formula; space group; case; theory; V/N [A^3/atom]; expt.
Pd12AuSn3; P4/mmm; -1% uniaxial strain along [001]; r2SCAN meta-GGA; 15.9; -
Xe; Im-3m, #229; at 1 GPa; r2SCAN+D3(BJ); 52.0; -
Zr5Cu3; P4/mmm, #123; -; r2SCAN meta-GGA; 18.8; -
Ta4Rh; I4/m, #87; -; HSEsol; 16.7; -
Y2ScGaO6; R-3; -; GGA-PBEsol; 11.8; -
MgLi2SiS4; I-42m, #121; -; GGA-PBEsol; 19.7; -
epsilon-Fe; -; +2% uniaxial strain parallel to [1-100]; optB88-vdW; 10.3; unstrained Fe (Im-3m): volume = 11.78 Å³/atom (298 K, diffraction)
tetragonal InTe; I4/mcm; -2.4% biaxial strain in the (100) plane; BEEF-vdW; 34.3; unstrained InTe (Fm-3m): volume = 29.22 Å³/atom (diffraction)
Cu2TeSe6; P-31m, #162; -; HSE06 hybrid DFT; 20.4; -
RbNbS3; Amm2, #38; -; PET-OMAD-S (machine-learned potential); 23.5; -
LaPdSb; P63/mmc, #194; -; GGA-PBEsol; 24.6; -
Mo3Sb; Pm-3n; +1% biaxial strain in the (001) plane; PET-MAD-S 1.6 (machine-learned potential); 16.8; -
Ag5SbS4; C2/m; -; r2SCAN meta-GGA; 20.1; Ag5SbS4 (Cmc21): volume = 20.87 Å³/atom (diffraction)
Hg2Zn3Te5; I-4m2; -3% biaxial strain in the (001) plane; r2SCAN meta-GGA; 30.4; -
ZnZrO3; R3c, #161; -; rigid-ion Morse (force field); 11.5; -
LaNiAs2; P4/nmm, #129; -; GGA-PBEsol; 19.7; -